Computed values

| Compound | Symmetry | Case | experimental value | Theory | Remark | Ionization potential [eV] |
|---|---|---|---|---|---|---|
| ordered GeS₀.₅Se₀.₅ | P2₁/m | two-dimensional structure, 1-layer | GeS0.5Se0.5 (alloy, Pnma): ionisation energy 5.6 eV (XPS) | PBE0@PBE | - | 5.12 |
| (112̄0)-oriented PbCdSeTe surface | P3m1 | film thickness 6.9 Å | - | LAK | - | 5.13 |
| ordered InSe₀.₅S₀.₅ | P3̄m1 | two-dimensional structure, 1-layer | - | PBE+D3(BJ) | doubtful | 6.09 |
| HfZrSe4 | C2/m | sheet, 2 layers | - | PBE+D3(BJ) | - | 5.46 |